Calculated properties

1. Ga2AlP2As (space group Cm), (010) surface, 5.9 Å film: PBE0@PBE calculated band gap 1.70 eV
2. Ga2AlAs3 (space group Imm2), (010) surface, 12.1 Å film: HSE06@PBE calculated band gap 1.50 eV
3. BiAsF10 (space group P4/m): PBE+D3(BJ) density 4.373 g/cm³, mean distance to the nearest neighbour 1.897 Å, lattice constant a 6.580 Å, lattice constant c 4.156 Å, mean distance from Bi to its 6 nearest neighbours 2.023 Å, mean distance from As to its 6 nearest neighbours 1.843 Å
4. monoclinic ordered WS1.2Se0.8 (space group Cm), 2D sheet, 2 monolayers: PBE+D3(BJ) cleavage energy 0.57 J/m²
5. Ge2SiC (space group P-4m2), neutral Si-on-C antisite, 32-atom cell, from the pure elements: r²SCAN+D3(BJ) (remark: doubtful: it includes the strain energy of another functional's geometry) formation energy -1.69 eV
6. cubic SnS2(001) surface (space group Fd-3m), film 10.4 angstroms in thickness: DFT-PBEsol electron affinity 5.11 eV; vs observed: SnS2 (2H polytype, hexagonal layered, P-3m1): electron affinity 4.16 eV (single crystal, (001) face, 300 K, IPES and XPS secondary electron cut-off)
7. tetragonal Pt6ZrCa (space group P4/mmm), neutral vacant Pt site (Va_Pt) (next to 8 Pt and 4 Zr), 32-atom supercell, elemental reference states: DFT-PBE formation energy 1.85 eV
8. orthorhombic WCrN2 (space group Pmm2): LAK (remark: doubtful) density of states within about 0.4 eV of the Fermi level 0.664 states/eV per atom